Computed values

Crystal, Space group, Case, Theory, Remark, Result, experiment
W6Mo, R-3, +1.5% biaxial strain in the (0001) plane, r2SCAN meta-GGA, -, lattice constant a 12.05 Å; lattice constant c 2.712 Å; density 17.52 g/cm³; mean distance to the nearest neighbour 2.712 Å; shortest distance from W to its first shell of neighbours 2.712 Å; longest distance from W to its first shell of neighbours 2.783 Å, -
Cr3FeSi4, R3, -, MACE-MPA-0 (machine-learned potential), without LO-TO splitting, highest zone-center phonon 429 cm-1, -
ordered NbS0.5Se1.5, P-3m1, in the unit cell of Mo2SSe3, r2SCAN+rVV10, doubtful, density of states within about 0.4 eV of the Fermi level 0.699 states/eV per atom, -
ZrSiN2O, Cc, in the unit cell of GeSiN2O, DFT (PBE), -, electron effective mass 1.62 m_e, -
RuCoAl2, Fm-3m, -, PET-OMat-S (machine-learned potential), -, lowest optical phonon at the zone centre (negative if imaginary) 209.3 cm⁻¹, -
Ga5AlN6, R3, -, GFN1-xTB (tight binding), -, volume 12.8 Å³/atom, -
Na4TeO5, P-1, -, DFT (PBEsol), -, lattice constant a 5.706 Å; lattice constant b 5.739 Å; lattice constant c 8.534 Å; density 4.028 g/cm³; mean distance to the nearest neighbour 2.094 Å; shortest distance from O to its first shell of neighbours 1.911 Å, "a = 5.563, b = 5.714, c = 8.462 Å (on the paper's own axes)"
zincblende ZnO, -, -, DFT (PBE), -, energy relative to the P42/mnm structure -16.16 meV/atom, -
Ge6TeSe5, Cm, "+2.4% uniaxial strain along [001], other dimensions held", DFT (PBEsol), -, mean distance to the nearest neighbour 2.670 Å; shortest distance from Te to its first shell of neighbours 2.811 Å; longest distance from Te to its first shell of neighbours 3.014 Å, -
wurtzite GaN, -, biaxially strained by +1.5% in the (0001) plane, GFN1-xTB (tight binding), without LO-TO splitting, highest zone-center phonon 456 cm-1, "unstrained GaN (P63mc): highest zone-centre phonon 692 cm⁻¹ (300 K, inelastic x-ray scattering)"
Ta2TiC3, P-3m1, biaxially strained by -0.75% in the (11-20) plane, SevenNet-l3i5 (machine-learned potential), -, "energy relative to the unstrained cell 2.115 meV/atom; mean in-plane stress, positive in tension -4.170 GPa", -
ordered Bi2Se1.5Te1.5, P2/m, -, PBE+D3(BJ), -, density 7.811 g/cm³; mean distance to the nearest neighbour 2.970 Å; lattice constant a 7.390 Å; lattice constant b 4.267 Å; lattice constant c 10.09 Å; β of the conventional cell 103.6 °, -
Zr2Cr3Fe, Amm2, -, DFT (PBE), -, largest spin moment on one atom 1.060 μB, -
Ag2Cu3NiSn2, Pm, biaxially strained by +1.5% in the (100) plane, DFT (PBE), -, lattice constant a 4.766 Å; lattice constant b 4.533 Å; lattice constant c 5.970 Å; density 9.044 g/cm³; mean distance to the nearest neighbour 2.688 Å; shortest distance from Sn to its first shell of neighbours 2.650 Å, -
CsPbCl3, I4/mcm, -, DFT (PBEsol), -, formation energy -1.57 eV/atom, -
In2AlSb2As, P3m1, -, DFT (PBEsol), -, volume 30.4 Å³/atom, -
TiMo3Al2C2, P3m1, uniaxial strain ∥ [0001]: +2%, DFT (PBEsol), -, volume 13.2 Å³/atom, -
TiNbGe2Si2, C2, -, DFT (PBEsol), -, shortest distance from Ge to its first shell of neighbours 2.560 Å; longest distance from Ge to its first shell of neighbours 3.288 Å, -
cubic perovskite KMgF3, Pm-3m, +2.4% biaxial strain in the (001) plane, PET-OMAD-S (machine-learned potential), -, "energy relative to the unstrained cell 6.532 meV/atom; mean in-plane stress, positive in tension 3.261 GPa", -
BiSbS3, -, "sheet, +1.5% uniaxial strain in its plane, at right angles to a shortest lattice vector", DFT (PBEsol), -, mean distance to the nearest neighbour 2.724 Å; height between the outermost atoms 6.495 Å; shortest distance from Bi to its first shell of neighbours 2.712 Å; longest distance from Bi to its first shell of neighbours 2.954 Å; transverse strain in the plane -0.394 %, -
L12 PdAu3, -, -, r2SCAN meta-GGA, doubtful: it includes the strain energy of another functional's geometry, formation energy -0.08 eV/atom, "PdAu3 (alloy, Fm-3m): formation enthalpy -32 kJ/mol (298 K, direct reaction calorimetry)"
BaVSe3, P63/mmc, NSP calculation, r2SCAN meta-GGA, -, theoretical band gap 0.00 eV, -
KI, Fm-3m, pressurized to 3 GPa, HSE06@PBE, -, theoretical smallest direct gap 5.258 eV, "KI (rocksalt, Fm-3m) at ambient pressure: band gap 6.0 eV"
WSe3, P4/nmm, -, PET-OMAD-S (machine-learned potential), doubtful: it relaxed to a cell whose proportions differ from the given one's by over 8%, volume 32.4 Å³/atom, -
Ge2InSbTe5, Cm, biaxially strained by +4.5% in the (100) plane, HSE06@PBE, -, theoretical smallest direct gap 0.586 eV, -
ordered Ge0.25Si0.75O2, C2/m, biaxially strained by +1% in the (010) plane, DFT (PBE), -, theoretical smallest direct gap 3.492 eV, -
Ru2Co2PtSi10, R3m, -, MACE-MPA-0 (machine-learned potential), -, elastic constant C44 32.00 GPa; Poisson's ratio (Hill average) 0.443; longitudinal speed of sound in a polycrystal 5.557 km/s; transverse speed of sound in a polycrystal 1.782 km/s; elastic Debye temperature 247.5 K, -
ordered Si0.125Ge0.875, Amm2, -, DFT-LDA, -, theoretical band gap 0.30 eV, -
Cs6CoZnCl10, I-42m, "under uniaxial strain of -2.4% in the [110] direction, other dimensions fixed", DFT (PBEsol), -, "largest spin moment on one atom 2.377 μB; energy relative to the unstrained cell 1.795 meV/atom; uniaxial stress, positive in tension -0.617 GPa", -
TaWNi6, P-6m2, "(0001)-plane biaxial strain: -2.4%, cell clamped out of plane", EAM (force field), -, "energy relative to the unstrained cell 24.95 meV/atom; mean in-plane stress, positive in tension -15.08 GPa", -
ordered Sn0.5Si0.5O2, F-43m, -, B3LYP, -, theoretical band gap 4.86 eV, -
molysite (FeCl3), R-3, +1% uniaxial strain along [11-20], rVV10, not the ground state, theoretical band gap 0.35 eV, -